Computed values

Calculations on CuCrBr4 (space group P2/m) with optB88-vdW yield a magnetization M of 0.50 Bohr magnetons per atom.

With HSE06@PBE, we obtain for a sheet of α-SnSe (space group Pnma) (3 layers) a calculated minimum direct band gap of 1.404 eV. Measurements on bulk SnSe (orthorhombic layered Pmcn, Pnma) find a smallest direct gap of 1.05 eV (300 K, polarised white-light reflection/transmission).

With LDA, we obtain for a sheet of SnSTe (space group P3m1) (2 layers) a DOS near E_F (about ±0.2 eV) of 0.365 states/eV per atom.

Calculations on Zr substituting for Na in NaCu2 (space group Fd-3m) (1 in 8) with r²SCAN+SOC (remark: doubtful: it includes the strain energy of another functional's geometry) yield a ΔE_sub of -0.32 eV.

Calculations on rhombohedral CoCu (space group #166) with PBEsol yield a lowest q = 0 optical phonon frequency ν_opt (minus sign if imaginary) of 134.1 1/cm.

With optB88-vdW, we obtain for Sb substituting for Mg (site 2 of 2) in Mg3B2S6 (space group Pnnm) (8.33% Sb) a calculated widest DOS gap near the Fermi level E_F of 1.553 eV and a calculated energy gap between occupied and unoccupied states of 0.000 eV.

Calculations on W3AlMo2N6 (space group Cm) with AM05 (remark: doubtful: it includes the strain energy of another functional's geometry) yield a ΔH_f of -0.66 eV per atom.

Calculations on an Au substitutional (Au_Ru) in hexagonal close-packed Ru (4.17% Au) with r²SCAN+SOC yield a DOS near E_F (about ±0.4 eV) of 0.825 states/eV per atom.

Calculations on RuNiSi4 (space group P4/mmm) with PBEsol yield a ΔH_f of -0.42 eV per atom.

Calculations on the (110) surface plane of Heusler Co2FeGe (4.0 Å film) with PBEsol yield a mean nearest-neighbor separation of 2.354 Å, a distance between the top and bottom atomic planes of the slab of 2.259 Å and a minimum distance between any two atoms of 2.328 Å.

Calculations on the (110) surface plane of cubic HLi (space group #225) (5.6 Å film) with PBE yield an electron affinity of 0.93 eV.

With WC, we obtain for a two-dimensional crystal of trigonal BrIPb (space group #156) (4 layers) (remark: doubtful) an ionization potential of 6.60 eV.

With PBEsol, we obtain for the (100) surface plane of tetragonal DyMn2Si2 (space group #139) (3.9 Å film) a mean nearest-neighbor separation of 2.448 Å, a distance between the top and bottom atomic planes of the slab of 2.396 Å and a minimum distance between any two atoms of 2.335 Å.

With PET-OMat-S (machine-learned potential), we obtain for orthorhombic IIn (space group #63) an average volume per atom of 39.1 Å³ per atom. As measured, it has a volume of 37.20 Å³/atom (diffraction).

Calculations on the (010) surface plane of monoclinic ordered GeS0.5Te0.5 (space group #8) (4.0 Å film) with PBE yield an ionization potential of 4.98 eV.

With rev-vdW-DF2, we obtain for Sb substituting for Te (site 1 of 3) in WMoSTe3 (space group P-3m1) (1 in 18) (remark: doubtful) a lattice parameter c of 27.36 Å.

Calculations on the (11-20) surface plane of hexagonal CoRh (space group #187) (7.9 Å film) with PBEsol yield a magnetization M of 1.28 Bohr magnetons per atom.

Calculations on a neutral B-on-P antisite (B_P) (4-fold site) in rhombohedral BInP2 (space group #160) (28-atom cell, from the pure elements) with LDA (remark: doubtful: it includes the strain energy of another functional's geometry) yield an energy of formation of 1.33 eV.

Calculations on monoclinic Br3In (space group #12) with HSE06@PBE yield a calculated minimum direct band gap of 3.569 eV.

Calculations on a two-dimensional crystal of rhombohedral OTl2 (space group #166) (1 layer) with r2SCAN yield a calculated minimum direct band gap of 1.196 eV.

With PBEsol, we obtain for the (0001) surface plane of rhombohedral In2S3 (space group #167) (11.9 Å film) (remark: doubtful: it includes the strain energy of another functional's geometry) a surface energy of 0.22 J m⁻².

With PBEsol, we obtain for the (001) surface of Ge (space group P43212) (7.0 Å film, hydrogen-capped) a surface energy referenced to the bulk and molecular H2 of 0.501 J m⁻².

Calculations on the (11-20) surface plane of trigonal ordered AlP0.5As0.5 (space group #156) (3.9 Å film) with LDA yield an ionization potential of 6.02 eV.

Calculations on Al substituting for Co (Al_Co) in orthorhombic CoNi2S4 (space group #70) (1 in 4) with RPBE yield a DOS near E_F (about ±0.4 eV) of 0.552 states/eV per atom.